Relaxed structures from a DFT study of Fe on In's site in InAs (F-43m)

They can include metastable forms and reference structures, such as a clean host or a free molecule. Learned potentials proposed many of the starting structures, and made any amorphous part.

A periodic cell (As27FeIn26, charge -1, atomic moments summing to 3.6 μB), relaxed in r2SCAN+rVV10 with forces of up to 0.24 eV/Å left:
54
Lattice="9.1235 0 -9.1235 0 9.1235 -9.1235 9.1235 9.1235 0" pbc="T T T"
In 12.108 12.117 -18.218
In 15.226 15.238 -18.207
As 10.498 10.51 -16.868
As 16.806 16.827 -16.82
As 13.67 13.668 -16.739
In 12.115 9.175 -15.255
In 9.146 12.126 -15.25
In 15.196 12.17 -15.199
In 12.169 15.197 -15.202
In 18.218 15.245 -15.234
In 15.234 18.231 -15.231
As 10.645 7.608 -13.696
As 13.681 10.63 -13.688
As 7.6 10.65 -13.687
As 10.631 13.676 -13.691
As 16.736 13.675 -13.681
As 13.684 16.728 -13.686
In 12.168 6.102 -12.161
In 9.125 9.127 -12.171
In 12.173 12.17 -12.171
In 15.203 15.198 -12.167
In 15.251 9.178 -12.118
In 18.228 12.128 -12.121
In 9.161 15.246 -12.129
In 12.141 18.232 -12.135
As 10.648 4.562 -10.649
As 7.602 7.603 -10.645
As 13.699 7.611 -10.644
As 10.645 10.642 -10.642
As 4.558 10.654 -10.646
As 7.607 13.703 -10.636
As 13.696 13.67 -10.634
As 16.864 10.52 -10.51
As 10.57 16.829 -10.544
In 12.147 15.237 -9.154
In 9.124 6.078 -9.122
In 6.072 9.126 -9.124
In 12.176 9.127 -9.119
In 15.26 12.122 -9.149
In 9.124 12.171 -9.121
Fe 9.116 18.183 -9.128
As 7.598 4.561 -7.597
As 4.551 7.608 -7.599
As 10.643 7.603 -7.602
As 7.601 10.643 -7.603
As 13.691 10.653 -7.599
As 10.641 13.7 -7.606
In 3.04 3.058 -6.082
In 6.085 6.102 -6.077
In 9.123 9.126 -6.072
As 4.563 4.571 -4.559
As 10.648 10.649 -4.559
As 7.604 7.609 -4.545
In 6.091 3.059 -3.033

A periodic cell (As27FeIn26, charge +1, atomic moments summing to 3.6 μB), relaxed in r2SCAN+rVV10 with forces of up to 0.22 eV/Å left:
54
Lattice="9.1235 0 -9.1235 0 9.1235 -9.1235 9.1235 9.1235 0" pbc="T T T"
As 10.495 10.505 -16.878
As 16.82 16.817 -16.82
As 13.676 13.675 -16.732
In 9.122 6.11 -15.221
In 12.132 9.163 -15.237
In 15.206 12.175 -15.205
As 10.648 7.606 -13.691
As 7.609 10.635 -13.68
As 13.684 10.645 -13.685
As 10.639 13.675 -13.693
As 16.729 13.677 -13.678
As 13.684 16.725 -13.686
In 6.082 6.09 -12.163
In 12.175 6.101 -12.17
In 9.13 9.122 -12.158
In 12.165 12.175 -12.163
In 9.124 3.026 -12.134
In 15.238 9.164 -12.13
As 10.647 4.562 -10.647
As 7.604 7.597 -10.643
As 13.692 7.607 -10.645
As 4.569 10.634 -10.638
As 10.645 10.642 -10.645
As 7.608 13.68 -10.64
As 13.692 13.678 -10.639
As 16.866 10.518 -10.5
As 10.553 16.818 -10.545
In 6.11 3.025 -9.118
In 12.135 3.022 -9.125
In 3.025 6.11 -9.12
In 9.123 6.086 -9.122
In 15.225 6.108 -9.119
In 6.09 9.122 -9.116
In 12.158 9.121 -9.128
In 9.126 12.164 -9.122
Fe 9.119 18.201 -9.126
As 7.599 4.562 -7.598
As 4.558 7.606 -7.598
As 10.642 7.597 -7.604
As 7.603 10.642 -7.601
As 13.677 10.635 -7.608
As 10.641 13.679 -7.604
In 6.102 0.025 -6.1
In 9.126 3.021 -6.112
In 3.043 3.056 -6.078
In 6.078 6.101 -6.069
In 12.164 6.087 -6.083
In 9.119 9.122 -6.087
As 4.563 4.555 -4.56
As 7.602 7.608 -4.551
As 10.637 10.636 -4.566
In 3.022 0.024 -3.02
In 6.085 3.057 -3.039
In 9.132 6.11 -3.022

A periodic cell (As27FeIn26, charge -3, atomic moments summing to 2.1 μB), relaxed in r2SCAN+rVV10:
54
Lattice="9.1235 0 -9.1235 0 9.1235 -9.1235 9.1235 9.1235 0" pbc="T T T"
In 12.122 12.115 -18.193
In 15.277 15.264 -18.163
As 10.494 10.522 -16.877
As 16.9 16.901 -16.903
As 13.687 13.677 -16.741
In 12.096 9.182 -15.273
In 18.16 15.264 -15.279
In 15.272 18.167 -15.275
In 9.178 12.114 -15.248
In 15.181 12.164 -15.181
In 12.186 15.178 -15.185
As 10.63 7.594 -13.72
As 7.589 10.642 -13.709
As 13.684 10.592 -13.686
As 10.63 13.677 -13.684
As 16.741 13.677 -13.685
As 13.685 16.747 -13.685
In 12.162 6.114 -12.158
In 9.121 9.125 -12.186
In 6.096 12.169 -12.151
In 12.188 12.164 -12.19
In 15.185 15.18 -12.185
In 15.276 9.186 -12.093
In 18.19 12.11 -12.117
In 9.208 15.263 -12.091
In 12.097 18.167 -12.097
As 10.652 4.544 -10.655
As 7.595 7.587 -10.651
As 4.54 10.643 -10.656
As 13.718 7.598 -10.63
As 10.646 10.641 -10.647
As 7.603 13.713 -10.642
As 13.684 13.679 -10.629
As 16.881 10.518 -10.486
As 10.469 16.9 -10.468
In 15.252 12.112 -9.178
In 12.092 15.264 -9.207
Fe 9.128 0.031 -9.119
In 9.125 6.059 -9.121
In 6.062 9.126 -9.124
In 12.186 9.126 -9.118
In 9.124 12.188 -9.121
As 7.592 4.544 -7.593
As 4.529 7.594 -7.615
As 10.651 7.588 -7.594
As 7.6 10.641 -7.598
As 13.707 10.646 -7.59
As 10.646 13.715 -7.6
In 6.09 6.114 -6.082
In 9.128 9.126 -6.058
In 12.153 12.168 -6.092
As 4.561 4.568 -4.561
As 7.617 7.598 -4.526
As 10.656 10.646 -4.536

A periodic cell (As27FeIn26, charge -2, atomic moments summing to 2.8 μB), relaxed in r2SCAN+rVV10 with forces of up to 0.26 eV/Å left:
54
Lattice="9.1235 0 -9.1235 0 9.1235 -9.1235 9.1235 9.1235 0" pbc="T T T"
In 12.105 12.107 -18.202
In 15.256 15.257 -18.179
As 10.482 10.496 -16.887
As 16.861 16.87 -16.861
As 13.676 13.671 -16.744
In 12.105 9.187 -15.266
In 9.169 12.109 -15.264
In 18.185 15.257 -15.257
In 15.254 18.198 -15.253
In 15.193 12.173 -15.191
In 12.174 15.19 -15.197
As 10.641 7.603 -13.707
As 7.595 10.649 -13.698
As 13.684 10.62 -13.686
As 10.628 13.673 -13.695
As 16.741 13.676 -13.679
As 13.684 16.733 -13.684
In 12.164 6.108 -12.159
In 9.123 9.126 -12.182
In 6.094 12.177 -12.153
In 12.178 12.173 -12.178
In 15.197 15.19 -12.172
In 15.266 9.188 -12.102
In 18.201 12.111 -12.106
In 9.191 15.256 -12.114
In 12.117 18.198 -12.113
As 10.651 4.553 -10.654
As 4.551 10.649 -10.652
As 7.603 7.598 -10.646
As 13.707 7.606 -10.638
As 10.645 10.643 -10.645
As 7.607 13.71 -10.639
As 13.691 13.673 -10.627
As 16.884 10.501 -10.485
As 10.508 16.869 -10.508
In 15.264 12.11 -9.166
In 12.115 15.258 -9.185
In 9.124 6.064 -9.122
In 6.067 9.125 -9.124
In 12.181 9.127 -9.118
In 9.125 12.182 -9.121
Fe 9.122 18.208 -9.125
As 7.593 4.554 -7.593
As 4.541 7.603 -7.605
As 10.643 7.599 -7.601
As 7.601 10.643 -7.601
As 13.696 10.651 -7.593
As 10.644 13.708 -7.604
In 3.037 3.056 -6.083
In 6.088 6.108 -6.08
In 9.127 9.128 -6.062
As 4.565 4.572 -4.558
As 7.608 7.605 -4.537
As 10.652 10.651 -4.547

A periodic cell (As27FeIn26, atomic moments summing to 4.3 μB), relaxed in r2SCAN+rVV10 with forces of up to 0.17 eV/Å left:
54
Lattice="9.1235 0 -9.1235 0 9.1235 -9.1235 9.1235 9.1235 0" pbc="T T T"
In 15.223 15.23 -18.232
As 10.502 10.521 -16.871
As 16.809 16.821 -16.808
As 13.674 13.672 -16.734
In 9.113 6.107 -15.22
In 12.129 9.154 -15.241
In 15.204 12.168 -15.204
In 12.164 15.202 -15.207
As 10.644 7.608 -13.691
As 7.604 10.643 -13.679
As 13.682 10.641 -13.687
As 10.638 13.674 -13.695
As 16.73 13.675 -13.677
As 13.685 16.722 -13.685
In 6.083 6.079 -12.162
In 12.173 6.098 -12.167
In 9.127 9.122 -12.161
In 12.165 12.168 -12.165
In 9.124 3.016 -12.131
In 15.238 9.158 -12.129
In 9.141 15.231 -12.145
As 10.645 4.567 -10.647
As 7.603 7.601 -10.643
As 13.691 7.611 -10.641
As 4.569 10.644 -10.646
As 10.644 10.643 -10.643
As 7.611 13.693 -10.636
As 13.693 13.674 -10.637
As 10.566 16.822 -10.557
As 16.859 10.532 -10.507
In 6.114 3.015 -9.118
In 3.027 6.106 -9.13
In 9.123 6.084 -9.122
In 6.085 9.123 -9.122
In 12.164 9.124 -9.122
In 9.125 12.163 -9.121
Fe 9.119 18.2 -9.127
As 7.6 4.567 -7.599
As 4.558 7.609 -7.602
As 10.642 7.602 -7.604
As 7.602 10.643 -7.604
As 13.679 10.644 -7.6
As 10.639 13.691 -7.607
In 6.101 0.009 -6.096
In 9.125 3.013 -6.115
In 3.041 3.059 -6.08
In 6.08 6.098 -6.072
In 9.122 9.123 -6.083
As 4.563 4.566 -4.56
As 7.605 7.611 -4.552
As 10.643 10.644 -4.566
In 3.026 0.009 -3.024
In 6.09 3.059 -3.037
In 3.008 3.013 -0.003

A periodic cell (As64FeIn63, charge -1, atomic moments summing to 3.6 μB), relaxed in r2SCAN+rVV10:
128
Lattice="-12.1647 0 12.1647 0 12.1647 12.1647 -12.1647 12.1647 0" pbc="T T T"
As -10.65 10.647 4.545
As -13.684 13.685 4.545
As -4.561 4.563 4.562
As -7.604 7.607 4.561
In -6.082 6.087 6.083
In -9.131 9.137 6.073
In -12.166 12.166 6.069
In -15.2 15.2 6.076
As -7.603 4.563 7.603
As -10.645 7.606 7.599
As -4.559 7.608 7.605
As -13.685 10.645 7.599
As -7.602 10.648 7.603
As -16.728 13.684 7.601
As -10.646 13.686 7.6
As -13.686 16.729 7.602
In -9.128 6.082 9.127
In -12.167 9.124 9.123
In -6.072 9.136 9.131
In -15.207 12.163 9.122
In -9.123 12.171 9.124
In -18.255 15.2 9.13
In -12.163 15.209 9.123
In -15.198 18.258 9.133
As -10.642 4.553 10.641
As -13.684 7.6 10.645
As -7.6 7.606 10.644
As -16.729 10.646 10.644
As -10.644 10.646 10.644
As -4.546 10.647 10.649
As -19.784 13.686 10.645
As -13.686 13.686 10.644
As -7.599 13.687 10.646
As -16.728 16.728 10.644
As -10.644 16.731 10.645
As -13.684 19.783 10.646
In -12.164 6.069 12.165
In -15.207 9.124 12.162
In -9.122 9.124 12.168
In -18.261 12.166 12.163
In -12.164 12.166 12.165
In -6.068 12.167 12.167
In -21.335 15.164 12.197
In -15.207 15.209 12.167
In -9.122 15.209 12.164
In -18.251 18.245 12.171
In -12.164 18.263 12.165
In -15.171 21.323 12.204
Fe -12.166 24.313 12.166
As -22.919 13.581 13.567
As -13.585 22.903 13.574
As -13.687 4.553 13.688
As -16.728 7.606 13.685
As -10.645 7.601 13.684
As -19.783 10.646 13.68
As -13.685 10.646 13.685
As -7.599 10.646 13.685
As -16.73 13.686 13.683
As -10.643 13.686 13.686
As -4.544 13.686 13.684
As -19.781 16.715 13.676
As -13.684 16.731 13.685
As -7.6 16.728 13.686
As -16.722 19.772 13.682
As -10.643 19.783 13.684
In -15.201 6.081 15.202
In -18.256 9.136 15.199
In -12.162 9.124 15.207
In -21.339 12.197 15.153
In -15.206 12.17 15.207
In -9.121 12.164 15.208
In -24.297 15.162 15.157
In -18.256 15.207 15.205
In -12.165 15.209 15.207
In -6.074 15.2 15.2
In -21.288 18.24 15.206
In -15.21 18.25 15.209
In -9.129 18.257 15.198
In -18.242 21.287 15.207
In -12.202 21.329 15.162
In -15.16 24.297 15.159
As -13.684 7.606 16.73
As -16.727 10.648 16.727
As -10.643 10.646 16.73
As -19.784 13.676 16.71
As -13.682 13.686 16.73
As -7.6 13.685 16.728
As -22.819 16.714 16.712
As -16.728 16.721 16.728
As -10.642 16.729 16.727
As -19.769 19.767 16.726
As -13.68 19.776 16.715
As -16.713 22.815 16.712
In -18.247 12.174 18.247
In -21.289 15.207 18.238
In -24.323 18.247 18.247
In -18.247 18.247 18.247
In -12.171 18.246 18.248
In -15.207 21.287 18.24
In -18.247 24.321 18.247
In -15.198 9.137 18.257
In -12.163 12.166 18.261
In -15.205 15.207 18.256
In -9.128 15.2 18.254
In -21.287 21.287 18.254
As -13.679 10.647 19.785
As -16.711 13.677 19.783
As -10.643 13.686 19.783
As -19.766 16.721 19.766
As -13.675 16.713 19.782
As -22.814 19.777 19.78
As -16.724 19.767 19.767
As -19.781 22.815 19.782
In -15.155 12.198 21.34
In -18.238 15.208 21.289
In -12.196 15.161 21.336
In -21.284 18.25 21.286
In -15.206 18.24 21.288
In -24.291 21.33 21.334
In -18.252 21.286 21.287
In -21.334 24.297 21.335
As -16.712 16.715 22.817
As -19.772 19.772 22.812
As -13.574 13.581 22.926
As -22.909 22.905 22.922
In -15.159 15.164 24.296
In -18.243 18.245 24.323
In -21.323 21.324 24.291

A periodic cell (As64FeIn63, atomic moments summing to 4.3 μB), relaxed in r2SCAN+rVV10:
128
Lattice="-12.1647 0 12.1647 0 12.1647 12.1647 -12.1647 12.1647 0" pbc="T T T"
Fe 0 -0.002 0
In -6.081 6.082 0
In -6.081 3.042 3.042
In -9.126 6.089 3.039
In -3.042 6.083 3.042
As -4.562 4.563 4.563
As -7.603 7.605 4.561
As -10.648 10.649 4.556
As -13.684 13.683 4.557
In -6.082 -0.002 6.082
In -9.124 3.041 6.084
In -3.04 3.041 6.081
In -12.166 6.082 6.084
In -6.082 6.086 6.083
In 0.001 6.082 6.081
In -9.126 9.129 6.078
In -12.165 12.167 6.083
In -6.082 12.167 6.083
As -7.602 4.562 7.603
As -10.646 7.605 7.602
As -4.56 7.605 7.604
As -13.688 10.644 7.6
As -7.604 10.646 7.603
As -16.726 13.684 7.602
As -10.642 13.689 7.602
As -13.685 16.728 7.603
In -6.083 3.041 9.124
In -9.123 6.083 9.123
In -3.037 6.09 9.127
In -12.167 9.126 9.123
In -6.078 9.129 9.126
In -15.206 12.164 9.123
In -9.124 12.167 9.125
In -12.164 15.207 9.124
As -10.644 4.561 10.645
As -13.686 7.602 10.643
As -7.602 7.605 10.646
As -16.729 10.643 10.641
As -10.644 10.644 10.644
As -4.557 10.649 10.649
As -19.771 13.684 10.644
As -13.685 13.686 10.643
As -7.602 13.688 10.643
As -16.725 16.728 10.644
As -10.641 16.729 10.642
As -13.68 19.776 10.648
In -12.165 6.083 12.165
In -6.083 6.082 12.165
In -15.206 9.125 12.163
In -9.123 9.125 12.167
In -18.246 12.167 12.164
In -12.164 12.166 12.165
In -6.083 12.167 12.166
In -21.322 15.172 12.171
In -15.205 15.207 12.165
In -9.124 15.207 12.165
In -12.164 18.248 12.165
In -15.176 21.32 12.177
As -22.917 13.578 13.576
As -13.581 22.912 13.582
As -13.684 4.561 13.685
As -16.726 7.605 13.684
As -10.642 7.602 13.687
As -19.772 10.649 13.681
As -13.684 10.644 13.685
As -7.6 10.643 13.688
As -16.727 13.688 13.687
As -10.643 13.686 13.686
As -4.558 13.684 13.686
As -19.783 16.712 13.676
As -13.687 16.729 13.687
As -7.603 16.728 13.685
As -16.715 19.78 13.68
As -10.647 19.776 13.682
In -18.251 9.128 15.204
In -12.162 9.125 15.206
In -21.321 12.177 15.172
In -15.205 12.167 15.205
In -9.123 12.164 15.206
In -24.322 15.173 15.172
In -18.252 15.208 15.205
In -12.165 15.207 15.205
In -21.288 18.241 15.205
In -15.208 18.25 15.208
In -18.243 21.288 15.208
In -12.177 21.32 15.176
In -15.175 24.319 15.175
As -13.684 7.605 16.727
As -16.726 10.646 16.726
As -10.64 10.643 16.729
As -19.78 13.681 16.713
As -13.686 13.688 16.727
As -7.602 13.684 16.727
As -22.817 16.712 16.711
As -16.728 16.725 16.727
As -10.644 16.727 16.727
As -19.768 19.766 16.725
As -13.681 19.779 16.716
As -16.714 22.815 16.713
In -12.163 12.166 18.247
In -21.289 15.208 18.242
In -18.247 18.248 18.247
In -15.208 21.288 18.243
In -15.203 9.129 18.252
In -15.206 15.208 18.251
In -21.286 21.288 18.251
As -13.68 10.649 19.774
As -16.713 13.682 19.781
As -10.644 13.683 19.772
As -19.766 16.725 19.766
As -13.678 16.712 19.783
As -22.813 19.779 19.779
As -16.725 19.766 19.768
As -19.78 22.815 19.78
In -15.173 12.177 21.322
In -18.243 15.208 21.289
In -12.171 15.173 21.322
In -15.206 18.242 21.289
In -21.286 18.251 21.286
In -24.315 21.321 21.319
In -18.251 21.288 21.286
In -21.318 24.319 21.319
As -16.711 16.712 22.817
As -19.778 19.779 22.813
As -13.577 13.58 22.916
As -22.912 22.913 22.914
In -15.172 15.173 24.324
In -21.317 21.32 24.317

A periodic cell (As27FeIn26, net moment 5 μB), relaxed in HSE06 with forces of up to 0.13 eV/Å left:
54
Lattice="9.1235 0 -9.1235 0 9.1235 -9.1235 9.1235 9.1235 0" pbc="T T T"
In 15.219 15.226 -18.238
As 10.528 10.538 -16.845
As 16.795 16.803 -16.795
As 13.678 13.675 -16.736
In 9.117 6.103 -15.216
In 12.135 9.151 -15.236
In 15.201 12.169 -15.201
In 12.165 15.198 -15.205
As 10.645 7.61 -13.69
As 7.608 10.646 -13.681
As 13.683 10.637 -13.686
As 10.635 13.676 -13.691
As 16.733 13.676 -13.68
As 13.684 16.725 -13.686
In 12.169 6.097 -12.164
In 9.126 9.123 -12.161
In 12.168 12.169 -12.168
In 15.206 15.199 -12.164
In 9.123 3.019 -12.134
In 15.234 9.153 -12.135
In 9.136 15.227 -12.15
As 10.645 4.566 -10.646
As 7.601 7.599 -10.645
As 13.691 7.611 -10.643
As 4.566 10.646 -10.641
As 10.646 10.646 -10.646
As 7.609 13.692 -10.639
As 13.69 13.676 -10.635
As 10.579 16.804 -10.571
As 16.835 10.548 -10.531
In 6.112 3.019 -9.118
In 12.134 3.016 -9.123
In 3.03 6.103 -9.125
In 9.124 6.083 -9.122
In 6.086 9.123 -9.121
In 12.162 9.123 -9.123
In 9.124 12.163 -9.122
Fe 9.12 18.207 -9.126
As 7.602 4.566 -7.599
As 4.558 7.611 -7.601
As 10.645 7.599 -7.6
As 7.6 10.646 -7.6
As 13.68 10.645 -7.604
As 10.64 13.689 -7.605
In 6.098 0.013 -6.094
In 9.128 3.016 -6.113
In 3.042 3.055 -6.079
In 6.083 6.097 -6.076
In 9.122 9.123 -6.083
As 4.563 4.569 -4.559
As 7.603 7.611 -4.553
As 10.641 10.646 -4.564
In 3.028 0.013 -3.026
In 6.087 3.054 -3.038

A periodic cell (As27FeIn26, charge -1, net moment 4 μB), relaxed in HSE06 with forces of up to 0.20 eV/Å left:
54
Lattice="9.1235 0 -9.1235 0 9.1235 -9.1235 9.1235 9.1235 0" pbc="T T T"
In 12.118 12.124 -18.219
In 15.221 15.231 -18.208
As 10.532 10.544 -16.838
As 16.78 16.801 -16.794
As 13.67 13.671 -16.738
In 12.123 9.172 -15.248
In 9.147 12.129 -15.245
In 15.195 12.172 -15.197
In 12.168 15.195 -15.198
In 18.215 15.238 -15.23
In 15.228 18.228 -15.227
As 10.643 7.609 -13.699
As 7.6 10.649 -13.69
As 13.682 10.63 -13.687
As 10.63 13.675 -13.69
As 16.737 13.675 -13.681
As 13.685 16.728 -13.686
In 12.163 6.101 -12.161
In 9.124 9.126 -12.171
In 6.091 12.178 -12.158
In 12.174 12.172 -12.173
In 15.202 15.195 -12.17
In 15.243 9.175 -12.123
In 18.226 12.133 -12.125
In 9.162 15.24 -12.134
In 12.146 18.228 -12.14
As 10.647 4.559 -10.647
As 7.599 7.6 -10.646
As 13.697 7.608 -10.643
As 10.646 10.647 -10.645
As 4.557 10.652 -10.647
As 7.606 13.704 -10.639
As 13.697 13.672 -10.634
As 10.596 16.803 -10.571
As 16.83 10.553 -10.539
In 12.152 15.231 -9.155
In 9.124 6.078 -9.122
In 6.073 9.127 -9.124
In 12.175 9.128 -9.12
In 15.25 12.129 -9.148
In 9.124 12.174 -9.121
Fe 9.117 18.188 -9.128
As 7.6 4.56 -7.599
As 4.552 7.607 -7.599
As 10.647 7.601 -7.6
As 7.6 10.646 -7.6
As 13.691 10.652 -7.598
As 10.643 13.701 -7.604
In 3.038 3.054 -6.082
In 6.089 6.101 -6.079
In 9.125 9.126 -6.072
As 4.563 4.573 -4.559
As 10.648 10.649 -4.555
As 7.605 7.61 -4.543

A periodic cell (As27FeIn26, charge -3, net moment 2 μB), relaxed in HSE06:
54
Lattice="9.1235 0 -9.1235 0 9.1235 -9.1235 9.1235 9.1235 0" pbc="T T T"
In 12.124 12.122 -18.188
In 15.253 15.251 -18.178
As 10.528 10.541 -16.842
As 16.834 16.848 -16.836
As 13.687 13.679 -16.738
In 12.114 9.185 -15.256
In 18.178 15.254 -15.255
In 15.252 18.198 -15.253
In 9.182 12.123 -15.246
In 15.187 12.161 -15.193
In 12.176 15.186 -15.194
As 10.64 7.595 -13.712
As 7.598 10.647 -13.7
As 13.686 10.614 -13.684
As 10.631 13.681 -13.682
As 16.736 13.68 -13.687
As 13.682 16.749 -13.687
In 12.164 6.106 -12.155
In 9.125 9.122 -12.179
In 12.174 12.161 -12.184
In 15.191 15.193 -12.181
In 15.258 9.185 -12.11
In 18.192 12.125 -12.119
In 6.098 12.174 -12.149
In 9.19 15.251 -12.114
In 12.119 18.199 -12.117
As 10.653 4.545 -10.65
As 7.597 7.589 -10.649
As 13.715 7.599 -10.637
As 4.549 10.648 -10.648
As 10.648 10.639 -10.645
As 7.609 13.713 -10.635
As 13.683 13.679 -10.636
As 16.843 10.546 -10.526
As 10.536 16.847 -10.535
In 15.25 12.125 -9.178
In 12.116 15.254 -9.193
In 9.128 6.066 -9.119
In 6.069 9.122 -9.12
In 12.18 9.119 -9.124
In 9.121 12.172 -9.125
Fe 9.123 18.235 -9.124
As 7.596 4.546 -7.594
As 4.536 7.594 -7.606
As 10.652 7.593 -7.594
As 7.602 10.639 -7.597
As 13.699 10.651 -7.599
As 10.637 13.714 -7.61
In 6.092 6.106 -6.081
In 9.123 9.119 -6.064
In 12.153 12.175 -6.093
As 4.562 4.565 -4.56
As 7.609 7.599 -4.529
As 10.648 10.651 -4.546

A periodic cell (As27FeIn26, charge -2, net moment 3 μB), relaxed in HSE06:
54
Lattice="9.1235 0 -9.1235 0 9.1235 -9.1235 9.1235 9.1235 0" pbc="T T T"
In 12.112 12.115 -18.197
In 15.249 15.251 -18.178
As 10.522 10.533 -16.848
As 16.828 16.833 -16.825
As 13.677 13.673 -16.744
In 12.111 9.187 -15.259
In 9.173 12.115 -15.257
In 15.193 12.173 -15.192
In 12.174 15.19 -15.197
In 18.183 15.25 -15.249
In 15.248 18.191 -15.248
As 10.64 7.603 -13.707
As 7.593 10.649 -13.702
As 13.684 10.621 -13.686
As 10.627 13.675 -13.694
As 16.742 13.677 -13.678
As 13.685 16.735 -13.685
In 12.163 6.107 -12.159
In 9.121 9.128 -12.184
In 6.093 12.174 -12.154
In 12.177 12.173 -12.178
In 15.197 15.191 -12.171
In 15.259 9.19 -12.11
In 18.197 12.118 -12.112
In 9.192 15.25 -12.119
In 12.124 18.191 -12.119
As 10.652 4.552 -10.653
As 4.547 10.65 -10.652
As 7.602 7.599 -10.647
As 13.708 7.606 -10.638
As 10.645 10.643 -10.644
As 7.605 13.711 -10.64
As 13.69 13.674 -10.627
As 16.846 10.538 -10.523
As 10.544 16.833 -10.542
In 15.257 12.117 -9.171
In 12.123 15.252 -9.187
In 9.124 6.064 -9.122
In 6.065 9.127 -9.126
In 12.183 9.127 -9.117
In 9.125 12.184 -9.121
Fe 9.121 18.213 -9.125
As 7.594 4.552 -7.593
As 4.541 7.604 -7.605
As 10.644 7.599 -7.6
As 7.602 10.643 -7.602
As 13.701 10.651 -7.594
As 10.645 13.71 -7.604
In 3.035 3.05 -6.086
In 6.089 6.107 -6.082
In 9.128 9.129 -6.06
As 4.563 4.571 -4.56
As 7.609 7.605 -4.537
As 10.653 10.65 -4.542

A periodic cell (As27FeIn26, net moment 5 μB), relaxed in DD-RSH-CAM with forces of up to 0.14 eV/Å left:
54
Lattice="9.1235 0 -9.1235 0 9.1235 -9.1235 9.1235 9.1235 0" pbc="T T T"
In 15.215 15.221 -18.238
As 10.542 10.554 -16.83
As 16.786 16.791 -16.785
As 13.677 13.675 -16.734
In 9.118 6.099 -15.212
In 12.139 9.147 -15.231
In 15.202 12.169 -15.202
In 12.166 15.2 -15.204
As 10.645 7.61 -13.689
As 7.607 10.646 -13.68
As 13.683 10.64 -13.686
As 10.637 13.676 -13.692
As 16.732 13.676 -13.68
As 13.684 16.726 -13.685
In 12.169 6.096 -12.165
In 9.126 9.123 -12.16
In 12.168 12.169 -12.167
In 9.135 15.222 -12.154
In 15.204 15.2 -12.165
In 9.126 3.023 -12.138
In 15.229 9.149 -12.14
As 10.646 4.568 -10.647
As 7.601 7.598 -10.646
As 13.69 7.611 -10.643
As 4.567 10.646 -10.643
As 10.646 10.646 -10.646
As 7.609 13.691 -10.639
As 13.691 13.676 -10.636
As 10.588 16.792 -10.58
As 16.821 10.562 -10.546
In 6.108 3.023 -9.116
In 12.138 3.02 -9.126
In 3.034 6.098 -9.124
In 9.124 6.084 -9.122
In 6.086 9.123 -9.122
In 12.162 9.123 -9.122
In 9.124 12.162 -9.122
Fe 9.12 18.207 -9.126
As 7.601 4.569 -7.598
As 4.56 7.61 -7.601
As 10.645 7.599 -7.6
As 7.6 10.646 -7.6
As 13.679 10.645 -7.602
As 10.64 13.688 -7.605
In 6.096 0.011 -6.092
In 9.124 3.02 -6.109
In 3.041 3.054 -6.079
In 6.082 6.097 -6.075
In 9.122 9.123 -6.083
As 4.563 4.568 -4.559
As 7.603 7.61 -4.554
As 10.642 10.646 -4.565
In 3.03 0.011 -3.028
In 6.088 3.054 -3.038

A periodic cell (As27FeIn26, charge -1, net moment 4 μB), relaxed in DD-RSH-CAM:
54
Lattice="9.1235 0 -9.1235 0 9.1235 -9.1235 9.1235 9.1235 0" pbc="T T T"
In 12.126 12.132 -18.218
In 15.215 15.226 -18.208
As 10.566 10.572 -16.809
As 16.754 16.773 -16.768
As 13.673 13.67 -16.738
In 12.13 9.171 -15.241
In 9.153 12.132 -15.242
In 15.198 12.169 -15.198
In 12.166 15.196 -15.201
In 18.211 15.234 -15.226
In 15.222 18.224 -15.222
As 10.642 7.608 -13.701
As 13.682 10.629 -13.687
As 7.598 10.65 -13.695
As 10.629 13.675 -13.691
As 16.739 13.676 -13.681
As 13.685 16.728 -13.685
In 12.163 6.102 -12.162
In 9.123 9.128 -12.175
In 6.092 12.177 -12.157
In 12.171 12.17 -12.171
In 15.205 15.197 -12.168
In 15.237 9.173 -12.13
In 18.22 12.136 -12.128
In 9.165 15.235 -12.139
In 12.152 18.225 -12.144
As 10.648 4.558 -10.65
As 7.603 7.603 -10.645
As 13.698 7.609 -10.644
As 10.644 10.644 -10.643
As 16.797 10.581 -10.567
As 4.555 10.654 -10.648
As 7.605 13.707 -10.638
As 13.695 13.672 -10.634
As 10.622 16.774 -10.598
In 12.157 15.226 -9.155
In 9.124 6.074 -9.122
In 6.072 9.127 -9.124
In 12.177 9.128 -9.119
In 15.242 12.136 -9.149
In 9.125 12.178 -9.121
Fe 9.117 18.19 -9.129
As 7.598 4.558 -7.595
As 4.551 7.607 -7.599
As 10.643 7.603 -7.601
As 7.603 10.645 -7.603
As 13.693 10.653 -7.597
As 10.643 13.705 -7.604
In 3.037 3.053 -6.083
In 6.089 6.102 -6.078
In 9.125 9.129 -6.069
As 4.563 4.572 -4.56
As 10.649 10.65 -4.55
As 7.607 7.61 -4.541
